Simulation summary

Formula, Symmetry, System, Functional, Remark, Result, measured
corundum-type Mg₄Ta₂O₉, P3̄c1, at 12 GPa, PBEsol, -, volume 10.1 Å³/atom, Mg4Ta2O9 (P-3c1) at ambient pressure: volume 10.82 Å³/atom (diffraction)
tetragonal Mg₂SnS₄, I4̄2m, -, SG4, -, theoretical smallest direct gap 2.414 eV, "Mg2SnS4 (orthorhombic, Pnma): band gap 2.05 eV (approximate)"
cubic ScHfGa₄, F4̄3m, -, r2SCAN, -, density 8.262 g/cm³; mean distance to the nearest neighbour 2.762 Å; lattice constant a 7.391 Å; mean distance from the Ga site to its 6 nearest neighbours 2.613 Å, -
trigonal GaBNSb, P3m1, at 1.5 GPa, rev-vdW-DF2, -, density of states within about 0.4 eV of the Fermi level 0.152 states/eV per atom, -
triclinic Hg₃GeO₄, P1, +1.5% biaxial strain in the (100) plane, rev-vdW-DF2, -, theoretical smallest direct gap 2.113 eV, -
CoMn2NbO6, P1, -, CHGNet 0.3.0 (machine-learned potential), -, lowest optical phonon at the zone centre (negative if imaginary) 90.39 cm⁻¹, -
orthorhombic Sr₄PdAu₃, Pmm2, +1.5% uniaxial strain along [001], r2SCAN, doubtful, density of states within about 0.2 eV of the Fermi level 0.475 states/eV per atom, -
orthorhombic Ni₂PtMn, Pmmm, -, PBEsol, -, formation energy -0.07 eV/atom, -
monoclinic BaZrGeO₅, C2/c, -, HLE17, -, onset of strong absorption (10 per μm) 4.936 eV; reflectance at 589 nm 9.931 %; refractive index at 589 nm 1.920; extinction coefficient at 589 nm 0.000; refractive index at 193 nm 1.884; extinction coefficient at 193 nm 0.913, -
monoclinic SrPbSCl₂, P2/m, on the lattice of SrCaSCl2, TASK, -, electron effective mass 0.59 m_e, -
triclinic C₇H₇NO₃Te, P1̄, -, rVV10, -, lowest optical phonon at the zone centre (negative if imaginary) 49.29 cm⁻¹, -
rhombohedral Hf₂Zr₂N₃, R3m, "+1.6% uniaxial strain along [0001], other dimensions held", PBEsol, -, theoretical band gap 0.00 eV, -
orthorhombic YScGaN₃, Imm2, at 7.5 GPa, r2SCAN, -, electron effective mass 0.37 m_e, -
orthorhombic Sr₃SiSe, Imma, -, TM, -, hole mass (harmonic mean over directions) 0.913 m_e, -
hexagonal FeWP₂, P6₃/mmc, -, r2SCAN, -, volume 13.1 Å³/atom, -
orthorhombic SrNiF₄, Cmcm, -, MACE-MPA-0 (machine-learned potential), -, shear modulus (Hill average) 31.06 GPa; Young's modulus (Hill average) 80.03 GPa; Poisson's ratio (Hill average) 0.288; longitudinal speed of sound in a polycrystal 4.957 km/s; transverse speed of sound in a polycrystal 2.704 km/s; elastic Debye temperature 368.4 K, -